Calculated properties

Crystal; Space group; Functional; Result; observed
PtTe; R-3m; vdW-DF2; "a 4.126 Å; cell parameter along the c axis 21.996 Å"; a = 3.961, c = 19.815 Å (ZrCl-type rhombohedral, 200 K, hexagonal setting, single crystal x-ray diffraction)
zircon-type EuVO4; -; PBE0; ΔE_f -2.88 eV/atom; -
Al2W3O12; Pbcn, No. 60; MS2; "aggregate shear modulus 41.8 GPa; E_iso 100 GPa; isotropic Poisson's ratio 0.197; elastic constant C11 86.8 GPa; elastic constant C12 16.7 GPa; elastic constant C13 13.9 GPa"; -
K2EuSiSe5; P21/c, No. 14; r2SCAN+D4; Eu spin moment 6.84 μ_B; -
chalcopyrite CuGaSe2; I-42d; LDA; volume per atom 20.8 Å3/atom; volume = 21.76 Å³/atom (293 K, diffraction)
Sr3Cu2Sc2O5S2; I4/mmm, No. 139; B3LYP; "a 4.104 Å; cell parameter along the c axis 26.568 Å"; a = 4.076, c = 25.985 Å (diffraction)
chalcopyrite AgGaTe2; -; r2SCAN+D3; ΔE_f -0.31 eV/atom; formation enthalpy = -119.6 kJ/mol (298 K, EMF)
tetragonal Na3SbS4; -; HSE06, corrected for spin-orbit coupling; calculated E_g^dir 3.16 eV; -
η-Ti4Ni2O; -; r2SCAN+D4; "elastic constant C33 307 GPa; elastic constant C44 103 GPa; elastic constant C66 103 GPa"; -
V2AlC MAX phase; P63/mmc; BLYP; "longitudinal elastic wave velocity 8.11 km s⁻¹; transverse sound speed c_T 4.98 km s⁻¹; Debye temperature θ_D 706 K"; longitudinal speed of sound = 7.989 km/s (polycrystal, ultrasonic speeds of sound), transverse speed of sound = 4913 m/s (211 MAX phase), Debye temperature = 681 K (211 MAX phase, calorimetric)
ferroselite (FeSe2); -; r2SCANh; "elastic constant C33 233 GPa; elastic constant C44 79.8 GPa; elastic constant C66 118 GPa"; -
FeSO4; Pnma, No. 62; MS2; "a 8.715 Å; b 6.808 Å; cell parameter along the c axis 4.799 Å"; a = 8.704, b = 6.801, c = 4.787 Å (293 K, diffraction, on the paper's own axes)
CaTe2O5; P21/c, No. 14; PBE0; "a 9.552 Å; b 5.805 Å; cell parameter along the c axis 11.062 Å; lattice parameter β 114.27 °"; -
Tl; P63/mmc; revPBE; "aggregate shear modulus 5.35 GPa; E_iso 14.9 GPa; isotropic Poisson's ratio 0.388; elastic constant C11 26.3 GPa; elastic constant C12 19.9 GPa; elastic constant C13 17.3 GPa"; shear modulus = 2.71 GPa, Young's modulus = 7.9 GPa, Poisson's ratio = 0.45 (α-Tl, hcp), C11 = 40.8 GPa (single crystal, 300 K, ultrasonic pulse-echo), C12 = 36.6 GPa (hexagonal, single crystal, 298 K), C13 = 29 GPa (single crystal, 300 K, ultrasonic pulse-echo)
LaPt; Cmcm, No. 63; vdW-DF-cx; "a 3.930 Å; b 11.012 Å; cell parameter along the c axis 4.520 Å"; a = 3.974, b = 11.037, c = 4.558 Å (on the paper's own axes)
natalyite (NaVSi2O6); -; HSE06+D3; V spin moment 1.50 μ_B; -
chalcopyrite CdSnP2; I-42d; PBEsol; volume per atom 25.0 Å3/atom; -
orthorhombic ZnSb; -; r2SCAN+D4; "elastic constant C33 104 GPa; elastic constant C44 23.2 GPa; elastic constant C66 38.8 GPa"; -
MgCu2-type CePt2; -; vdW-DF3-opt2; a 7.713 Å; a = 7.725 Å (C15)
chalcopyrite ZnGeP2; -; HSE06; volume per atom 20.1 Å3/atom; volume = 20.05 Å³/atom (diffraction)
cubic ZrO2; Fm-3m, No. 225; LDA; ΔE_f -3.79 eV/atom; ZrO2 (monoclinic, P21/c): formation enthalpy = -1080 kJ/mol (298 K)
AuTeI; P21/c, No. 14; BEEF-vdW; "a 8.031 Å; b 7.893 Å; cell parameter along the c axis 7.457 Å; lattice parameter β 107.58 °"; a = 7.313, b = 7.624, c = 7.255 Å (crystal structure determination, on the paper's own axes)
ZnSeO3; Pbca; r²SCAN; ΔE_f -1.19 eV/atom; ZnSeO3 (phase not stated): formation enthalpy = -155.9 kcal/mol (298 K)
Pd; -; r²SCAN; "aggregate shear modulus 57.7 GPa; E_iso 157 GPa; isotropic Poisson's ratio 0.358; elastic constant C11 235 GPa; elastic constant C12 159 GPa; elastic constant C13 159 GPa"; shear modulus = 43.44 GPa (fcc (A1)), Young's modulus = 112 GPa (fcc, 298 K), Poisson's ratio = 0.394 (fcc), C11 = 227 GPa (single crystal), C12 = 176.1 GPa (0 K, adiabatic)